Calculated properties

When tetragonal Cu1 Ga1 P4 Si2 (I-42m) is calculated with r2SCAN, the K0 is 102 GPa.
We ran r2SCAN on MnAuSn (F-43m) and found that its total magnetic moment per atom is 1.40 μ_B/atom. Measurements on it find a saturation moment per atom of 1.267 μB (saturation magnetisation).
When the tetragonal Ag6 Al2 Zr1 (1 1 0) surface (I4/mmm) is calculated with PBEsol, the workfunction is 4.34 eV.
We ran RPA on RPBE's orbitals, for r2SCAN's lowest face on rhombohedral Al4 Ge1 Pd3 (R3m) and found that its E_surf (RPA) is 1.24 J/m².
We ran r2SCAN on Rb2Zr4O3N3 (P3m1) and found that its formation energy from the elements is -2.17 eV/atom.
When Nb2Pt6B (I4/mcm) is calculated with r2SCAN+rVV10, the atomic volume is 15.2 A^3/atom.
When orthorhombic Nb1 Si1 (Pnma) is calculated with r2SCAN, the crystal density is 6.54 g cm⁻³, the cohesive energy is 6.14 eV/atom and the density of states at the Fermi energy is 0.538 per eV per atom.
When monoclinic Hf1 Na2 O3 (C2/m) is calculated with HSE06, the calculated minimum direct band gap is 6.49 eV and the calculated band gap with SOC is 6.44 eV.
We ran RPBE on the orthorhombic Pt2 Rh1 (0 1 3) surface (Immm) (slab: large) and found that its ΔE_O (RPBE) is 0.78 eV, its *OH adsorption energy ΔE from RPBE is 0.45 eV and its E_ads(O) − E_ads(OH) (RPBE) is 0.33 eV.
When tetragonal Ca1 O4 Re1 (I41/amd) is calculated with r2SCAN, the largest atomic magnetic moment is 0.33 Bohr magnetons, the μ_0M_s is 0.00 T and the energy of the lowest non-ferromagnetic order relative to the ferromagnetic state is -15 meV per magnetic atom.
We ran band alignment (HSE06, as a correction to r2SCAN+rVV10) on the rhombohedral Dy6 O12 Os1 (0001) surface (R-3) (remark: 4f levels left out) and found that its minimum band offset relative to CdTe (HSE06) is -0.24 eV, its HSE06 hole injection barrier from CdTe at the lowest-energy surface is 0.03 eV and its HSE06 conduction band offset relative to CdTe for the most stable surface is -0.24 eV.
We ran r2SCAN on the orthorhombic Ga1 Pd2 Sn3 (1 2 0) surface (Pcca) and found that its surface formation energy is 0.73 J/m².
We ran HSE06 on rhombohedral Ac3 Cd1 Na1 O6 (R-3c) and found that its calculated VBM–CBM gap is 4.23 eV.
When the point defect Na_Sr in monoclinic In1 O6 Pa1 Sr2 (P21/c) is calculated with the study of a defect (r2SCAN, against HSE06's band edges), the defect formation energy at mid-gap under the most favorable growth conditions is 0.00 eV.
When orthorhombic Al2 S5 Sr2 (Cmcm) is calculated with HSE06, the total magnetic moment per atom is 0.00 μ_B/atom.
We ran r2SCAN on orthorhombic Br1 Cl1 F8 Rb2 (Immm) and found that its formation energy from the elements is -1.64 eV/atom.
When the cubic Ba1 Pt1 Si1 (1 0 0) surface (P213) is calculated with r2SCAN, the workfunction is 2.89 eV.
When tetragonal S1 Se1 Si1 Ti2 (P4/nmm) is calculated with r2SCAN, the largest atomic magnetic moment is 0.51 Bohr magnetons, the μ_0M_s is 0.00 T, the magnitude of the spin polarisation of the Fermi-level density of states is 0.00 % and the energy of the lowest non-ferromagnetic order relative to the ferromagnetic state is -13 meV per magnetic atom.
We ran r2SCAN on the trigonal Al6 Ni3 Ru2 (01-14) surface (P-3m1) (no spin) and found that its surface formation energy is 2.13 J/m².
When interstitial Cu in Mg2HfSn2Se8 (P21) is calculated with r2SCAN+rVV10, the volume occupied by a single inserted Cu atom is 7.4 Å³ and the change in total magnetic moment of the cell on adding one Cu atom is 0.00 Bohr magnetons.
When monoclinic Al1 Li4 Mg2 Mn2 O12 Sc3 (C2) is calculated with r2SCAN+U, the formation energy from the elements is -2.96 eV/atom.
We ran DD-r2SCANH with spin-orbit coupling on monoclinic Ga3 In2 Na5 O10 (C2/m) and found that its calculated VBM–CBM gap is 5.81 eV.
When RuOsTe4 (P21/c) is calculated with r2SCAN+rVV10, the crystal density is 10.07 g cm⁻³, the ΔE vs. competing phases is 2 meV per atom and the cohesive energy is 4.50 eV/atom.
When the cubic Al1 W3 (1 1 0) surface (Pm-3n) is calculated with r2SCAN, the surface formation energy is 3.22 J/m².